crystal & symmetry & system & measured & theory & remark & result \\
\hline
CsHgAlF6 & P312 & - & - & DFT-HSE06 & - & m$_{e}$* 0.81 mₑ \\
C2N2Se3 & Pnma & at 2 GPa & - & r²SCAN+D4 & doubtful & hole effective mass (harmonic mean over directions) 1.181 mₑ \\
ordered Sr$_{2}$InAu$_{3}$Sn$_{1.5}$Ge$_{2.5}$ & Fmm2 & - & - & rVV10 & - & electronic DOS in a window of about ±0.4 eV centered on the Fermi energy 0.305 states/eV per atom \\
RuSn$_{8}$ & P$\bar{6}$2m & - & - & DFT-HSE06 & - & calculated band-gap energy 0.00 eV \\
Cu$_{2}$TiS$_{2}$Te & Imm2 & - & - & MACE-MPA-0 (machine-learned potential) & - & incompressibility 54 GPa \\
FeAl & Pm-3m & +1.6% biaxial strain in the (111) plane & unstrained FeAl (Pm-3m): volume = 12.32 Å³/atom (diffraction) & DFT-r2SCAN & doubtful: the cell's symmetry or starting geometry may have kept it from a lower structure & mean atomic volume 12.7 Å³ per atom \\
Pb$_{3}$CdTe$_{4}$ & R$\bar{3}$m & - & - & DFT-r2SCAN & - & E$_{form}$ -0.48 eV/atom \\
SrGaP$_{2}$O$_{8}$ & C2/m & - & - & DFT-PBEsol & - & reflectivity at 589 nm 3.564 %; n(589 nm) 1.421; extinction coefficient at 589 nm 0.181; n(193 nm) 2.085; extinction coefficient at 193 nm 0.104 \\
KInMo2O8 & P-3m1 & on the lattice of RbInMo2O8 & - & RS-DDH & - & calculated band-gap energy 7.34 eV \\
Co$_{4}$ZnIn$_{3}$ & P4/mmm & - & - & HISS & - & electronic DOS in a window of about ±0.2 eV centered on the Fermi energy 0.173 states/eV per atom; G$_{Hill}$ 98.94 GPa; Young's modulus (Voigt–Reuss–Hill average) 248.1 GPa; elastic stiffness c11 272.1 GPa; elastic stiffness c12 115.2 GPa; elastic stiffness c13 113.9 GPa \\
In$_{3}$B$_{2}$As$_{5}$ & Imm2 & +3% biaxial strain in the (100) plane & - & GAM & - & mean atomic volume 23.9 Å³ per atom \\
L21 FeCo$_{2}$Ga & - & at 6 GPa & - & LAK & - & electronic DOS in a window of about ±0.2 eV centered on the Fermi energy 0.627 states/eV per atom; average Fermi velocity 3.642 10⁵ m/s; spin polarization ratio near the Fermi energy -48.89 %; highest spin magnetic moment among all atomic sites 3.016 μ_B \\
Pt$_{3}$Cu$_{3}$Ga$_{2}$ & Pmmm & - & - & DFT-PBEsol & - & E$_{form}$ -0.41 eV/atom \\
SNF & P$\bar{4}$2$_{1}$c & at 3 GPa & - & PET-OMat-S+D3(BJ) (machine-learned potential) & - & mean atomic volume 12.8 Å³ per atom \\
Nb2Pt3S4Se6 & P3m1 & - & - & rev-vdW-DF2 & - & crystallographic density D$_{x}$ 7.303 g/cm3; ⟨d$_{NN}$⟩ 2.507 angstrom; lattice parameter a 3.595 angstrom; c 27.89 angstrom; average distance from the Nb site to its 6 nearest neighbors 2.554 angstrom \\
SrInVF$_{6}$ & P312 & - & - & SevenNet-l3i5 (machine-learned potential) & - & mean atomic volume 20.2 Å³ per atom \\
Fr$_{2}$AsOF$_{5}$ & I4mm & at 6 GPa & - & B3LYP & - & calculated minimum direct energy gap 5.475 eV \\
ScCd$_{2}$Zn & Fm$\bar{3}$m & - & - & DFT-PBEsol & - & lowest q = 0 optical phonon frequency ν$_{opt}$ (minus sign if imaginary) 109.7 1/cm \\
Ba$_{3}$CoNb$_{2}$O$_{9}$ & P$\bar{3}$m1 & +4.5% shear strain between [0001] and [11-20] & unstrained Ba3CoNb2O9 (P-3m1): ordered moment = 0.97 μB (for Co, 0.24 K, neutron powder diffraction) & GAM & - & electronic DOS in a window of about ±0.4 eV centered on the Fermi energy 0.229 states/eV per atom; spin polarization ratio near the Fermi energy -99.97 %; highest spin magnetic moment among all atomic sites 2.620 μ_B \\
AlGaTe2 & Cm & - & - & PBEsol0 & - & calculated band-gap energy 1.99 eV \\
C20H14N2 & P-1 & at 1 GPa & - & r²SCAN+D3(BJ)-ATM & - & hole effective mass (harmonic mean over directions) 2.761 mₑ \\
Tl$_{2}$MnSiTe$_{4}$ & I$\bar{4}$2m & - & - & DFT-HSE06 & - & mean atomic volume 32.1 Å³ per atom \\
ordered Mg$_{0.2}$Zn$_{0.8}$O & Immm & +2% biaxial strain in the (001) plane, other dimensions held & Mg0.2Zn0.8O (alloy, wurtzite, P63mc): optical gap = 3.75 eV (film, 300 K, nominal composition, Mg fraction 0.1725 by EDX, Tauc plot of absorption) & DFT-HSE06 & - & calculated band-gap energy 2.84 eV \\
HfTa2CrC3 & R3m & on the lattice of HfTa2NbC3 & - & DFT-r2SCAN & - & magnetic moment 0.29 μB per atom \\